Calculated properties

* MgYSc in P4/nmm, No. 129, (100) surface plane, d_slab = 5.0 Å: optB88-vdW WF 2.51 eV
* InPS2Se2 in C2, No. 5, (100) surface plane, d_slab = 8.8 Å: DFT-r2SCAN (remark: doubtful: it includes the strain energy of another functional's geometry) specific surface energy 0.35 J m⁻²
* Ca5InGa2 in I4/mcm, No. 140, Zn_Ga, 25% Zn doping: HSE12s near-Fermi-level density of states (DOS, window half-width ≈ 0.4 eV) 0.631 states/eV per atom
* FrCdI3 in C2/m: r²SCAN+rVV10 m_e* 0.32 mₑ
* RaAlSiH in P3m1, No. 156: SCAN median of the energy distribution of optical transitions 3.103 eV
* Sr2AlGeP in P2_1/m, No. 11, (010) surface plane, d_slab = 4.2 Å: r²SCAN+SOC (remark: doubtful: it includes the strain energy of another functional's geometry) specific surface energy 0.61 J m⁻²
* Ru2Si in Pnma, No. 62, Pb_Ru (site 1 of 2), 12.5% Pb doping: MGGAC near-Fermi-level density of states (DOS, window half-width ≈ 0.4 eV) 0.574 states/eV per atom
* OsRuRh8 in P2/m: SevenNet-0 (machine-learned potential) volume 14.3 Å³/atom
* CdSnBi2 in I-42d, neutral Sn vacancy, 32-atom cell, from the pure elements: r²SCAN+rVV10 (remark: doubtful: it includes the strain energy of another functional's geometry) ΔE_f 1.58 eV
* Rb2CuCl2Br2 in Cmce, No. 64, (001) surface plane, d_slab = 10.7 Å: DFT (LDA) max. atomic spin moment m_s 0.442 μ_B
* ZnCd4Se4S in I-4: DFT-HSE06 crystal density 5.303 g/cm3, average nearest-neighbor distance 2.514 Å, a 9.487 Å, lattice constant c 6.004 Å, average bond length from Se to its 4 closest atoms 2.612 Å, average bond length from S to its 4 closest atoms 2.553 Å
* Cu3Nb2O8 in P-1: DFT-HSE06 (remark: not the ground state) max. atomic spin moment m_s 0.759 μ_B; vs expt.: ordered moment 0.89 μB (triclinic, polar helicoidal magnetic phase, powder, for Cu, 1.6 K)
* Sn5Ge7 in P3, No. 143, Al_Sn (next to 1 Ge and 3 Sn), 1-in-15 replacement: DFT-PBEsol near-Fermi-level density of states (DOS, window half-width ≈ 0.4 eV) 0.143 states/eV per atom
* CaNiCN in P4/nmm, No. 129, (100) surface plane, d_slab = 10.3 Å: DFT-r2SCAN specific surface energy 1.53 J m⁻²
* La3Ir7Rh2 in C2/m, No. 12: DFT-HSE06 near-Fermi-level density of states (DOS, window half-width ≈ 0.4 eV) 0.610 states/eV per atom
* MgAu6In in P-6m2, No. 187, neutral V_Au (site 1 of 2), 24-atom cell, chemical potentials of the pure elements: DFT-r2SCAN ΔE_f 0.38 eV